Simulation summary

Mg$_{2}$Rh$_{3}$Si(110) surface [Cmmm, #65]; DFT-r2SCAN; surface formation energy: 1.89 J/m^2
Zr$_{18}$Al$_{18}$C$_{30}$Cl [P31m, #157], nonmagnetic calculation; DFT-r2SCAN; density ρ: 4.66 g/cc; cohesive energy per atom: 6.55 eV per atom; electronic density of states at the Fermi level N(E$_{F}$): 0.124 per eV per atom
Sc$_{2}$PdAl(101) surface [P4/mmm, #123]; DFT-r2SCAN; surface formation energy: 1.52 J/m^2
KBO$_{2}$ [R$\bar{3}$c, #167]; DFT-HSE06; calculated bandgap: 5.98 eV
CaSn$_{2}$P$_{2}$ [P6$_{3}$/mmc, #194]; G0W0 from r2SCAN (with r2SCAN's spin-orbit coupling added); calculated min. direct gap (G0W0, incl. SOC): 1.77 eV; calculated G0W0+SOC direct–fundamental gap difference: 0.75 eV
Ca$_{5}$MnO$_{6}$(51$\bar{1}$) surface [C2/m, #12]; DFT-r2SCAN; VBM depth below vacuum: 2.91 eV
Er$_{2}$Al(210) surface [Pnma, #62]; DFT-r2SCAN; surface formation energy: 1.20 J/m^2
ZnCN$_{2}$(110) surface [I$\bar{4}$2d, #122]; r2SCAN+rVV10; VBM depth below vacuum: 6.29 eV
TiNb$_{2}$C [C2/m, #12]; DFT-r2SCAN; formation enthalpy: -0.35 eV per atom
CsSb$_{2}$S$_{4}$ [P$\bar{1}$, #2]; DFT-r2SCAN; density ρ: 3.99 g/cc; energy relative to competing phases: -4 meV per atom; cohesive energy per atom: 3.13 eV per atom
ThCo$_{2}$Ni$_{3}$ [Cmmm, #65]; DFT-r2SCAN; density ρ: 10.45 g/cc; energy relative to competing phases: 18 meV per atom; cohesive energy per atom: 5.13 eV per atom; electronic density of states at the Fermi level N(E$_{F}$): 0.81 per eV per atom
Sc$_{5}$Si$_{2}$Bi$_{2}$ [Cmce, #64]; DFT-r2SCAN; net magnetic moment μ: 0.00 μ_B/atom
Mo$_{3}$N$_{2}$ [Immm, #71]; DFT-r2SCAN; modulus of elasticity in shear: 164 GPa; elastic modulus (E): 425 GPa
PrAgZnAs$_{2}$ [P3m1, #156]; DFT-r2SCAN; volume per atom: 22.4 Å^3/atom
zircon-type YCrO$_{4}$; r2SCAN+U; volume per atom: 13.2 Å^3/atom; vs lab value: volume = 13.17 Å³/atom (diffraction)
GeSb$_{4}$S$_{7}$ [P$\bar{3}$m1, #164]; HSE06+D3; calculated direct gap E$_{g}$^dir: 0.61 eV; calculated E$_{gap}$ with SO coupling: 0.51 eV; density ρ: 4.86 g/cc; energy relative to competing phases: 94 meV per atom